First-principles data

Compound  Space group  System  Theory  Mean atomic volume [Å3/atom]  measured
Ca3WO6  Fm-3m  P = 3 GPa  PET-MAD-S 1.6 (machine-learned potential)  13.3  Ca3WO6 (P21/c) at ambient pressure: volume 12.91 Å³/atom (diffraction)
Hg2SnS2Te  I4/mmm  P = 3 GPa  PET-MAD-S 1.6 (machine-learned potential)  23.9  -
Hf2ZrSiO8  Cmm2  -  DFT-PBEsol  11.2  -
TiSnSSe3  Cm  -  rev-vdW-DF2  23.9  -
Ag2HfS2Se  C2/m  +1% uniaxial strain parallel to [010]  DFT-PBEsol  21.7  -
WNi2Zn3  P4/mmm  -  r2SCAN+rVV10  12.5  -
Hf2ZrTiN4  C2/m  +1% uniaxial strain parallel to [100]  DFT-PBEsol  11.1  -
C10H2F4O2S  P-1  P = 2 GPa  r2SCAN+D4  10.4  C10H2F4O2S (P-1) at ambient pressure: volume 11.88 Å³/atom (120 K, diffraction)
PbNbNO2  P4/mmm  P = 3 GPa  MACE-MPA-0 (machine-learned potential)  13.7  -
CaIrO3-type Fe2O3  -  -  DFT-r2SCAN  9.6  Fe2O3 (R-3c): volume 10.06 Å³/atom (diffraction)
scheelite YNbO4  -  -  DFT-r2SCAN  12.4  YNbO4 (C2/c): volume 12.22 Å³/atom (diffraction)
Pd2Ni2GeTa  P4mm  -  DFT-r2SCAN  14.4  -
YPd2Al  P63/mmc  -  r2SCAN+SOC  18.7  -
Ag2InF5  Cmcm  -  SevenNet-0+D3(BJ) (machine-learned potential)  18.0  -
NaInS2  R-3m  -  DFT-PBEsol  20.7  volume 20.76 Å³/atom (diffraction)
Zn2SnHfO6  R3  -  DFT-PBEsol  11.4  -
In2AlSe4  I-4  +1.5% biaxial strain in the (001) plane  DFT-r2SCAN  29.4  -
Sr2Sc2O5  Pbam  P = 6 GPa  DFT-r2SCAN  13.7  -
Mg2Hf2Pt4SbAs3  C2  -0.8% biaxial strain in the (001) plane  optPBE-vdW  20.2  -
C2N4O4S3  C2/c  P = 3 GPa  rVV10  13.1  C2N4O4S3 (C2/c) at ambient pressure: volume 15.61 Å³/atom (293 K, diffraction)
Zr2S  P63/mmc  P = 5 GPa  DFT-HSE06  19.4  -
urea (CH4N2O)  P-421m  at 2 GPa  HSE06+D3  8.1  CH4N2O (P-421m) at ambient pressure: volume 9.11 Å³/atom (293 K, diffraction)
Sr3Fe2O4F2  I4/mmm  -  DFT-r2SCAN  13.9  -
C6H6  Pbca  -  r2SCAN+D3(BJ)  9.3  volume 10.30 Å³/atom (150 K, diffraction)